Experiment gives Mn3Al2Si3O12 (Ia-3d) a = 11.615 Å (261 K, diffraction). Calculations on Mn3Al2Si3O12 in Ia-3d with HSEsol yield an a of 11.528 Å. Calculations on Bi2PbS4 in Pnma with DFT (r2SCAN) yield an aggregate shear modulus of 19.5 GPa, an aggregate Young's modulus of 49.1 GPa, an aggregate Poisson's ratio of 0.261, a C11 of 43.6 GPa, a C13 of 5.8 GPa and a C33 of 80.6 GPa. Calculations on CuSr2O2Br2 in I4/mmm with DFT (r2SCAN) yield a cohesive energy (Ec) of 4.45 eV/atom. Experimentally, TbScO3 (Pnma) has a = 5.73, b = 7.916, c = 5.464 Å (orthorhombic perovskite, Pnma setting, powder X-ray diffraction, on the paper's own axes). With r2SCAN+rVV10, we obtain for TbScO3 in Pnma an a of 5.716 Å, a unit cell dimension b of 7.881 Å and a unit cell dimension c of 5.420 Å. In experiments on CaF2 (Fm-3m), the smallest direct gap is 12.1 eV (far-UV reflectance). Calculations on calcium fluoride in Fm-3m with hybrid DFT (HSE06) yield a computed Eg (direct) of 9.62 eV. Calculations on lanthanum oxytelluride in I4/mmm (on the r2SCAN structure) with hybrid DFT (HSE06) yield a computed bandgap of 2.78 eV. In experiments on ZnSb (Pbca), a = 6.205, b = 7.746, c = 8.103 Å (orthorhombic ZnSb, 300 K, powder XRD, on the paper's own axes). With DFT (PBE), we obtain for CdSb-type zinc monoantimonide an a of 6.284 Å, a unit cell dimension b of 7.815 Å and a unit cell dimension c of 8.214 Å. With B3LYP, we obtain for KSi2P3 in C2/c a formation enthalpy of -0.43 eV/atom.